When Cr replacing Mn (site 1 of 2) in low-temperature Mn₄Al₁₁ (1-in-8 replacement) is calculated with DFT-PBE (remark: doubtful: the moment doesn't fit the electron count, so bands are partly filled on this k-mesh), the net spin moment of the cell is 3.114 μB and the largest spin moment on one atom is 1.211 μB.
We ran DFT-PBEsol on the (001) surface of θ-CuGa2 in P4/mmm (5.8 Å film) and found that its density of states within about 0.2 eV of the Fermi level is 0.494 states/eV per atom.
When the (111) surface of fluorite-type CoSi2 in Fm-3m (15.4 Å film) is calculated with AM05, the work function is 5.07 eV. In the lab, CoSi2 (Fm-3m) shows a work function of 4.4 eV (approximate mid-value of reported values).
We ran SevenNet-l3i5 (machine-learned potential) on tetragonal Pb₄Al₂TaNbO₁₂ in I4/mmm, tetragonal and found that its bulk modulus is 168 GPa.
We ran DFT-PBEsol on the (001) surface of LiMgN in Pnma (12.5 Å film) and found that its electron affinity is 2.41 eV.
When a neutral S vacancy in monoclinic Hg₂SO₄ in P2/c, monoclinic (28-atom simulation cell, with respect to the elemental phases) is calculated with DFT (LDA) (remark: doubtful: it includes the strain energy of another functional's geometry), the defect formation energy is 8.59 eV.
When trigonal SnSSe in P3m1, trigonal is calculated with HSE06@PBE, the theoretical widest gap near the Fermi level is 1.219 eV and the theoretical gap between filled and empty levels is 1.219 eV. Measurements on SnSSe (alloy, P-3m1) find a band gap of 1.59 eV (nanostructure, diffuse reflectance).
When an ultrathin sheet of rhombohedral BiSbTe₃ in R3m, rhombohedral (2 monolayers) is calculated with HSE06@PBE, the theoretical band gap is 0.69 eV.
We ran DFT-r2SCAN on a (001) slab of tetragonal RuIn₃ in P4₂/mnm, tetragonal (3.6 Å thin film) and found that its work function is 4.19 eV.
We ran r2SCAN+rVV10 on monoclinic CrBr₂ in C2/m, monoclinic (remark: not the ground state) and found that its net moment is 1.33 μB per atom.
We ran DFT-PBEsol on a (010) slab of orthorhombic CrTaO₄ in Cmmm, orthorhombic (13.1 Å thin film) (remark: doubtful: differences from other cells or methods may come from unequal k-meshes, smearings or other settings) and found that its largest spin moment on one atom is 2.304 μB.
When a neutral native Ti interstitial in ω-Ti (36-atom simulation cell, with respect to the elemental phases) is calculated with DFT (LDA) (remark: doubtful: it includes the strain energy of another functional's geometry), the defect formation energy is 3.37 eV.
When a neutral native Ta interstitial in monoclinic Ta₃NbN₄O₄ in Cm, monoclinic (36-atom simulation cell, with respect to the elemental phases) is calculated with DFT-PBEsol, the defect formation energy is 1.00 eV.
When an ultrathin sheet of trigonal ZrMo₂O₈ in P-3m1, trigonal (layer number N = 1) is calculated with HSE06@PBE, the electron affinity is 4.89 eV.
We ran DFT-PBE on a neutral Al vacancy (site 2 of 4) in orthorhombic Nb₃Al₅ in Pmmm, orthorhombic (32-site supercell, μ_Nb at the Nb-rich limit) (remark: doubtful: it includes the strain energy of another functional's geometry) and found that its defect formation energy is 0.83 eV.
When triclinic Cs₄H₄SeS₃O₁₆ in P1, triclinic is calculated with DFT-PBEsol, the energy of mixing from CsHSO4 and CsHSeO4 in the P21/c structure is 0.896 meV/atom.
We ran DFT-PBEsol on trigonal Cu₂InGaO₄ in P-3m1, trigonal and found that its lowest optical phonon at the zone centre (negative if imaginary) is 41.26 cm⁻¹.
We ran HSE06@PBE on Mo replacing W (site 4 of 4) in trigonal W₄S₃Se₅ in P3m1, trigonal (1-in-12 replacement) and found that its theoretical widest gap near the Fermi level is 1.162 eV and its theoretical gap between filled and empty levels is 1.162 eV.
When BeZnCdTe3 in Cc is calculated with DFT-r2SCAN, the highest zone-centre vibration of the computed cell is 439.9 cm⁻¹ and the energy of mixing from BeZn2Te3 and BeCd2Te3 in the Imm2 structure is 4.645 meV/atom.
We ran revPBE on Cl replacing O in scheelite-type PbWO₄ in I4₁/a, tetragonal (1-in-16 replacement) (remark: doubtful: it includes the strain energy of another functional's geometry) and found that its substitution energy is 2.94 eV.
We ran DFT-r2SCAN on NaLi2TlTe3 in P4/mmm and found that its volume is 32.3 Å³ per atom.
When a (10-10) slab of dhcp K in P6₃/mmc, hexagonal (8.2 Å thin film) is calculated with DFT-PBE, the mean distance to the nearest neighbour is 4.614 Å, the distance between the film's outermost nuclei is 6.319 Å and the shortest distance between two atoms is 4.613 Å.
We ran DFT-PBEsol on a (001) slab of rock-salt ZrN in Fm-3m, cubic (4.6 Å thin film) and found that its mean distance to the nearest neighbour is 2.206 Å, its distance between the film's outermost nuclei is 2.296 Å and its shortest distance between two atoms is 2.206 Å.
We ran PET-OMat-S (machine-learned potential) on monoclinic In₃GaN₂As₂ in Pm, monoclinic and found that its energy of formation is 0.01 eV per atom.
When rock-salt ScN in Fm-3m is calculated with optB88-vdW, the volume is 11.4 Å³ per atom. Measurements on ScN (Fm-3m) find a volume of 10.94 Å³/atom (diffraction).
When rhombohedral YLuScAlO₆ in R3, rhombohedral is calculated with DFT-PBEsol, the volume is 11.8 Å³ per atom.
When cubic Sr₃Ca in Pm-3m, cubic is calculated with DFT-PBE, the density of states within about 0.4 eV of the Fermi level is 1.274 states/eV per atom, the Drude plasma energy (mean over directions) is 2.156 eV, the resistivity times mean free path, ρλ (mean over directions) is 20.24 10⁻¹⁶ Ω m² and the energy of mixing from Ca and Sr in the Fm-3m structure is 12.42 meV/atom.
When Ga substituting for Mg in MgCdHgTe3 in P3m1 (1 in 4) is calculated with HSE06+D3(BJ) (remark: doubtful: the k-mesh, or the interpolation on it, may be too coarse), the net spin moment of the cell is 0.000 μB and the largest spin moment on one atom is 0.000 μB.
We ran SevenNet-0 (machine-learned potential) on rhombohedral Ba₈HfZrO₁₂ in R-3, rhombohedral and found that its volume is 19.1 Å³ per atom.
We ran DFT-PBE on a (11-20) slab of hexagonal CdPb in P-6m2, hexagonal (8.5 Å thin film) and found that its theoretical band gap is 0.00 eV.
We ran DFT-PBE on Ge replacing As in zinc-blende InAs in F-43m, cubic (1-in-16 replacement) and found that its substitution energy is 1.12 eV.
When tetragonal Mg₅Zn₃O₈ in I4/mmm, tetragonal is calculated with PBEsol+D3(BJ), the energy of mixing from ZnO and MgO in the Fm-3m structure is -20.44 meV/atom.